CsRbAu2Te2 in P2/m, 2 + 2 superlattice
functional: DFT (PBEsol)
volume: 37.1 Å³ per atom

ordered Si0.5Ge0.5C3 in P-4m2, #115, 2:2 superlattice
functional: PBEsol+D3
volume: 8.2 Å³ per atom

Pb3CdTe2Se2 in P21/m, #11, 2:2 superlattice
functional: DFT (PBEsol)
hole mass (harmonic mean over directions): 0.163 m_e

Sb2Se2Te, sheet
functional: PBE+D3(BJ)
formation energy: -0.12 eV per atom

MnFeCo4Ni2 in P3m1, 1 + 1 superlattice
functional: DFT (PBEsol)
net magnetic moment: 1.05 μB per atom

BaPd2As2 in C2/m, #12
functional: DFT (PBE)
formation energy: -0.80 eV per atom

SnSSe, free-standing 2D crystal
functional: DFT-LDA
remark: doubtful
ionization potential: 6.44 eV

CoNiSi2Ge2 in R3m, #160, 4:4 superlattice
functional: DFT (PBEsol)
volume: 13.7 Å³ per atom

CeCu2SiGe in I4mm, #107
functional: DFT-LDA
net magnetic moment: 0.08 μB per atom

ordered MgTe0.5Se0.5 in P4/mmm, #123, 3:3 superlattice
functional: DFT (PBE)
density: 4.435 g/cm³
mean distance to the nearest neighbour: 2.761 Å
lattice constant a: 4.085 Å
lattice constant c: 17.18 Å
mean distance from Se to its 6 nearest neighbours: 2.827 Å
mean distance from Te to its 6 nearest neighbours: 2.934 Å

BaPbSn2O6 in P4/mmm, #123
functional: r2SCAN meta-GGA
volume: 13.9 Å³ per atom

chalcopyrite CuGaS2
functional: BLYP
hole mass (harmonic mean over directions): 0.330 m_e
expt.: hole mass = 0.69 m_e (chalcopyrite)

ordered Hf0.5Zr0.5V2 in Pmma, #51, 2:2 superlattice
functional: r2SCAN meta-GGA
mean distance from Hf to its 16 nearest neighbours: 3.057 Å

fct PtFe
functional: MS2
density of states within about 0.4 eV of the Fermi level: 0.610 states/eV per atom
spin polarisation near the Fermi level: -37.07 %
largest spin moment on one atom: 3.042 μB
expt.: ordered moment = 2.8 μB (for Fe, by neutron diffraction, on a bulk sample)

InGaSSe, free-standing 2D crystal, 2L, parallel, top-layer Se over bottom-layer S
functional: PBE+rVV10L
remark: doubtful
ionization potential: 6.27 eV

KSnSb in P63mc, #186
functional: r2SCAN meta-GGA
lattice constant a: 4.417 Å
lattice constant c: 13.07 Å
density: 4.203 g/cm³
mean distance to the nearest neighbour: 3.130 Å
mean distance from Sn to its 3 nearest neighbours: 2.916 Å
expt.: a = 4.352, c = 13.14 Å (298 K, powder XRD)

PbZrO3 in P4mm, #99
functional: DFT (PBEsol)
mean electron effective mass: 0.33 electron masses

ordered PbS0.5Se0.5 in Pmn21, #31
functional: DFT-LDA
formation energy: -0.56 eV per atom

Zn2PBr, free-standing 2D crystal, two monolayers stacked with a 180° twist, bromine above phosphorus
functional: PBE+D3(BJ)
binding energy of the two layers: 0.204 J/m²

ordered Sn0.5Ge0.5Se2 in P-3m1, #164, 1:1 superlattice
functional: PBE+D3
density of states within about 0.4 eV of the Fermi level: 0.238 states/eV per atom

Al2AsBi in P-4m2, #115
functional: DFT (PBEsol)
bulk modulus: 56 GPa

PdNiTe2Se2 in P2, #3, 2:2 superlattice
functional: DFT (PBEsol)
mean distance from Te to its 3 nearest neighbours: 2.628 Å
mean distance from Se to its 3 nearest neighbours: 2.473 Å

Ba4BiSb in I4mm, #107, 1:1 superlattice
functional: r2SCAN meta-GGA
formation energy: -1.04 eV per atom

PtSSe, sheet, two layers, parallel, S over Se
functional: PBE+D3(BJ)
remark: doubtful
electron affinity: 4.11 eV

BiSbSe2Te, sheet, two layers, turned 180°, Se over Se
functional: DFT-LDA
remark: doubtful
ionization potential: 5.57 eV

WS2, free-standing 2D crystal
functional: rev-vdW-DF2
electron affinity: 4.01 eV

Hf2SSeTe2 in P3m1
functional: PBE+D3(BJ)
density of states within about 0.4 eV of the Fermi level: 0.218 states/eV per atom

PtAu4 in R-3m, #166
functional: DFT (PBE)
theoretical band gap: 0.00 eV

NaCl
functional: r2SCAN meta-GGA
mean electron effective mass: 0.40 electron masses

cubic perovskite BaTiO3
functional: GLLB-SC
mean electron effective mass: 0.77 electron masses
expt.: BaTiO3 (P4mm): electron mass = 6.5 m_e

Co2Zn2O2TeSe in P3m1, #156, 1:1 superlattice
functional: LAK
net magnetic moment: 0.70 μB per atom

TiGeSi in F222, #22
functional: WC
density of states within about 0.4 eV of the Fermi level: 0.369 states/eV per atom